Computed values

| compound | space group | case | functional | remark | result | lab value |
|---|---|---|---|---|---|---|
| Mg₄Rh₃Cu | R-3m | - | DFT-PBEsol | - | lowest q = 0 optical phonon frequency ν_opt (minus sign if imaginary) 99.70 1/cm; phonon-limited in-plane resistivity ρab at 300 K 7.377 μΩ·cm; ρph(300 K) along c 7.662 μΩ·cm; λep 0.159; conduction-electron mean free path at 300 K 20.61 nm | - |
| W2Re2S7Se | P3m1 | - | TM | - | electronic density of states near the Fermi level (within about 0.4 eV) 0.481 states/eV per atom | - |
| ordered ZnS₀.₂₅Se₀.₇₅ | Cm | (001)-plane biaxial strain: -1.5% | DFT-r2SCAN | - | low-frequency dielectric constant 9 | - |
| RuNi₇ | Fm-3m | - | DFT-r2SCAN | - | magnetization M 0.9 μB per atom | - |
| TiPdNiAu | I-4m2 | - | EAM (force field) | - | stiffness matrix element C44 59.43 GPa; Hill-averaged Poisson ratio 0.383; polycrystalline longitudinal sound velocity 4.066 km/s; speed of sound (shear waves, polycrystal) 1.768 km/s; θD from elastic constants 239.0 K | - |
| ZrRh₂Ga | Immm | - | DFT-r2SCAN | doubtful: two programs disagree under PBEsol | c-axis lattice parameter 6.969 Å | - |
| rhombohedral barium bismuthate | - | uniaxial [0001] strain of -0.8% | rMS-RPBEl | - | electronic density of states near the Fermi level (within about 0.2 eV) 0.079 states/eV per atom; energy relative to the unstrained structure 0.498 meV per atom; longitudinal stress in uniaxial tension (+) or compression (−) -0.967 GPa | - |
| Cd2PtO4 | Pbam | - | DFT-PBEsol | - | average volume per atom 12 A^3/atom | - |
| CdGe2O2Br2 | C2/m | - | HLE17 | - | electron effective mass m* 0.60 m_e | - |
| As₅P₃ | P3m1 | uniaxial [11-20] strain of +1% | r²SCAN+D3(BJ) | - | lattice constant a 6.953 Å; c-axis lattice parameter 4.429 Å; D_calc 4.161 g/cm^3; average nearest-neighbor distance 2.382 Å; smallest first-neighbour distance of arsenic 2.364 Å; d_max from As to its first coordination shell 2.475 Å | - |
| La₂AsTe | R-3m | - | vdW-DF3-opt1 | without LO-TO splitting | top zone-centre optical mode 174 1/cm | - |
| SrSn₄Se₃S₂ | Immm | - | DFT-HSE06 | doubtful: it includes the strain energy of another functional's geometry | enthalpy of mixing ΔH_mix from the Immm end members SrSn₄Se₅ and SrSn₄S₅ -0.111 meV per atom | - |
| TiPt₄ | I4/m | - | DFT-r2SCAN | - | D_calc 18.08 g/cm^3; average nearest-neighbor distance 2.769 Å; lattice constant a 6.219 Å; c-axis lattice parameter 3.934 Å; average nearest-neighbor distance around Pt (CN = 12) 2.783 Å | - |
| Mg₃CaO₄ | Cmmm | - | DFT-r2SCAN | without LO-TO splitting | top zone-centre optical mode 592 1/cm | - |
| InGa₂NAs₂ | Cm | - | DFT-PBEsol | - | compression modulus 82 GPa | - |
| strontium carbonate | R3m | uniaxial [0001] strain of -1.5% | BEEF-vdW | - | average volume per atom 14 A^3/atom | unstrained SrCO3 (Pnma): volume 12.76 Å³/atom (diffraction) |